O3-type NaRuO2, -3% uniaxial strain along [0001] by PET-OMat-S+D3(BJ) (machine-learned potential) → volume 11 Å³ per atom [expt.: unstrained NaRuO2 (R-3m): volume = 10.84 Å³/atom (diffraction)]